Simulation summary

With mBJ, we obtain for MgIn₂O₄ in Cmce, No. 64 a mean electron mass of 0.32 m_e.
Calculations on TaRhNi4 in F-43m (-2% biaxial strain in the (111) plane) with PBEsol yield a volume of 12 Å³/atom.
Calculations on Ag4Co in Ibam (-0.75% uniaxial strain along [100]) with MS1 yield a density of states within about 0.2 eV of the Fermi level of 0.380 states/eV per atom, a spin polarisation near the Fermi level of -23.48 % and a largest spin moment on one atom of 2.013 μB.
With MACE-MPA-0 (machine-learned potential), we obtain for Ga₇P₄As₃ in R3m, No. 160 a shear modulus (Hill average) of 39.83 GPa, a Young's modulus (Hill average) of 101.5 GPa, an elastic constant C11 of 133.8 GPa, an elastic constant C12 of 49.25 GPa, an elastic constant C13 of 41.83 GPa and an elastic constant C33 of 142.3 GPa.
Calculations on V₂FeIr₉ in P4/mmm, No. 123 with HSEsol (remark: not the ground state) yield a net moment of 0.4 μB/atom.
With HSE06, we obtain for Ba₂Cu₂PSbF₂ in P4mm, No. 99 (using the Ba₂Cu₂AsSbF₂ cell parameters) a density of states within about 0.2 eV of the Fermi level of 0.246 states/eV per atom.
Calculations on Pt₃Ni₂CuAl₆ in Cmmm, No. 65 with r²SCAN yield a longest distance from Ni to its first shell of neighbours of 3.174 Å.
With r²SCAN, we obtain for Pb₂Sn₂S₃Te in Pmm2, No. 25 (-2.4% axial strain in the [100] direction) an energy relative to the unstrained cell of 2.925 meV/atom and a uniaxial stress, positive in tension of -1.360 GPa.
Calculations on La₂Au₄Zn₂AlGa in C222, No. 21 (sheared by +1.8% between the [100] and [010] axes) with HSEsol yield an energy relative to the unstrained cell of 0.697 meV/atom and a shear stress of 0.610 GPa.
Calculations on CrGa12 in Im-3 with SevenNet-l3i5 (machine-learned potential) yield a lowest optical phonon at the zone centre (negative if imaginary) of 55.57 cm⁻¹.
Calculations on Ag₁₂Al₅In in P6̄2m, No. 189 with PBEsol yield an energy of formation of -0.1 eV/atom.
Calculations on V₄CrMn in P4/mmm, No. 123 with r²SCAN yield a calculated band gap of 0.0 eV.
Calculations on MgRh6Pd in C2/m with r²SCAN (remark: doubtful: it includes the strain energy of another functional's geometry) yield an energy of formation of -0.1 eV/atom.
With HSE06, we obtain for Na2AuGaF6 in C2/m a calculated smallest direct gap of 4.617 eV.
With PBEsol, we obtain for YbCo2O4 in P2/m (remark: 4f moments left out) a net moment of 0.0 μB/atom.
Calculations on RbVN₂ in Fd3̄m, No. 227 with PBEsol yield a mean electron mass of 0.20 m_e.
Calculations on Y2Pd2O5 in P42/m with PBEsol yield a volume of 12 Å³/atom.
With EAM (force field), we obtain for CoCu₅Pd₃ in Imm2, No. 44 (pressurized to 5 GPa) a volume of 12 Å³/atom.
Calculations on NpSe2 in P4/nmm with PBEsol yield a volume of 22 Å³/atom.
Calculations on Cu2AlBS4 in P1 with HSE06 yield a density of 3.727 g/cm³, a mean distance to the nearest neighbour of 2.055 Å, a lattice constant a of 6.216 Å, a lattice constant b of 6.218 Å and a lattice constant c of 7.173 Å.
With r²SCAN, we obtain for GdY₂Zn₆Al₆ in Fmmm, No. 69 an energy of formation of -0.5 eV/atom.
Calculations on Pb2CdS3 in Immm with r²SCAN yield a volume of 25 Å³/atom.
Calculations on C₂₂H₁₈Cl₂N₂Pd in P1̄, No. 2 (pressurized to 6 GPa) with r2SCAN+D3(BJ) yield a lattice constant a of 6.085 Å, a lattice constant b of 6.319 Å, a lattice constant c of 10.01 Å, a density of 2.213 g/cm³, a mean distance to the nearest neighbour of 1.191 Å and a shortest distance from Pd to its first shell of neighbours of 1.997 Å. Measurements on C22H18Cl2N2Pd (P-1) find a = 6.586, b = 7.314, c = 10.724 Å (single crystal, 200 K, single-crystal X-ray diffraction, on the paper's own axes).
With r²SCAN, we obtain for WRhPtPd in P4mm, No. 99 a density of 16.37 g/cm³, a mean distance to the nearest neighbour of 2.704 Å, a lattice constant a of 2.762 Å, a lattice constant c of 7.818 Å and a mean distance from the W site to its 12 nearest neighbours of 2.720 Å.
Calculations on CrFe₅In₂ in I4/mmm, No. 139 with PET-OMat-S (machine-learned potential) yield an elastic constant C44 of 69.41 GPa, a Poisson's ratio (Hill average) of 0.333, a longitudinal speed of sound in a polycrystal of 4.220 km/s, a transverse speed of sound in a polycrystal of 2.113 km/s and an elastic Debye temperature of 292.1 K.
With PBEsol, we obtain for Fe₅Co₂Ni in F222, No. 22 a density of states within about 0.2 eV of the Fermi level of 1.094 states/eV per atom, a spin polarisation near the Fermi level of -38.64 % and a largest spin moment on one atom of 2.488 μB.
With HISS+SOC, we obtain for Ag2HgGeS2Se2 in Fmm2 a calculated smallest direct gap of 1.193 eV.
Calculations on Mg2Sn5ZnO8 in P4mm with rev-vdW-DF2 yield a volume of 17 Å³/atom.
With PBEsol, we obtain for LuMn₆Se₈ in Fm3̄m, No. 225 (+2% axial strain along [111] at fixed cross-section) (remark: not the ground state) a density of states within about 0.4 eV of the Fermi level of 0.905 states/eV per atom, a spin polarisation near the Fermi level of -63.79 %, a largest spin moment on one atom of 3.971 μB, an energy relative to the unstrained cell of 1.465 meV/atom and a uniaxial stress, positive in tension of 1.001 GPa.
Calculations on OsS₂Br₁₂ in C2/m, No. 12 (pressurized to 0.5 GPa) with r2SCAN+rVV10 yield a calculated band gap of 0.5 eV.
With HSE06, we obtain for SrTiV₂O₈ in P3̄m1, No. 164 ((112̄0) plane strained biaxially by +3.6%, remaining dimensions unchanged) a mean distance to the nearest neighbour of 1.802 Å, a shortest distance from V to its first shell of neighbours of 1.625 Å and a longest distance from V to its first shell of neighbours of 1.749 Å.
With rev-vdW-DF2, we obtain for TiMoS₄ in P6̄m2, No. 187 (-1% equibiaxial strain in (0001)) a volume of 18 Å³/atom.